Calculated properties

Task: estimate the PBEsol result for cubic Ca6Si2NF (space group Fm-3m, no. 225).
Answer: onset of the high-absorption region (α ≥ 10/μm) 0.944 eV, reflectance at 589 nm 39.81 %, RI at 589 nm 3.550, imaginary refractive index (589 nm) 1.700, RI at 193 nm 0.758 and imaginary refractive index (193 nm) 1.441

Task: estimate the QSGW result for cubic B4As3P (space group P-43m, no. 215).
Answer: onset of the high-absorption region (α ≥ 10/μm) 4.082 eV, reflectance at 589 nm 25.97 %, RI at 589 nm 3.078, imaginary refractive index (589 nm) 0.003, RI at 193 nm 5.247 and imaginary refractive index (193 nm) 3.298

Task: estimate the evGW@r²SCAN result for monoclinic MgBe3Ge4P8 (space group C2, no. 5).
Answer: onset of the high-absorption region (α ≥ 10/μm) 3.062 eV, reflectance at 589 nm 28.58 %, RI at 589 nm 3.297, imaginary refractive index (589 nm) 0.005, RI at 193 nm 2.119 and imaginary refractive index (193 nm) 2.937

Task: estimate the HSE06 result for orthorhombic Ag2SnSTe2 (space group Cmc21, no. 36).
Answer: onset of the high-absorption region (α ≥ 10/μm) 1.598 eV, reflectance at 589 nm 25.59 %, RI at 589 nm 2.936, imaginary refractive index (589 nm) 0.539, RI at 193 nm 1.927 and imaginary refractive index (193 nm) 1.821

Task: estimate the r²SCAN+rVV10 result for Sn11Si (space group C2).
Answer: onset of the high-absorption region (α ≥ 10/μm) 0.906 eV, reflectance at 589 nm 64.55 %, RI at 589 nm 4.876, imaginary refractive index (589 nm) 4.527, RI at 193 nm 0.613 and imaginary refractive index (193 nm) 2.183

Task: estimate the TASK result for Mg2AgGaSe2S2 (space group Fmm2).
Answer: onset of the high-absorption region (α ≥ 10/μm) 3.957 eV, reflectance at 589 nm 13.54 %, RI at 589 nm 2.164, imaginary refractive index (589 nm) 0.000, RI at 193 nm 2.324 and imaginary refractive index (193 nm) 0.865

Q: What does r²SCAN+rVV10 give for Mg2AgGaSe4 (space group I-42m)?
A: The onset of the high-absorption region (α ≥ 10/μm) is 2.989 eV, the reflectance at 589 nm is 21.40 %, the RI at 589 nm is 2.719, the imaginary refractive index (589 nm) is 0.089, the RI at 193 nm is 2.489 and the imaginary refractive index (193 nm) is 1.651.

Task: estimate the mBJ result for ZnP2 (space group Pna21).
Answer: onset of the high-absorption region (α ≥ 10/μm) 2.968 eV, reflectance at 589 nm 26.08 %, RI at 589 nm 3.087, imaginary refractive index (589 nm) 0.000, RI at 193 nm 2.275 and imaginary refractive index (193 nm) 2.503
In the lab, ZnP2 (P41212) shows a refractive index of 3.115 (single crystal, at 632.8 nm, along c, 293 K).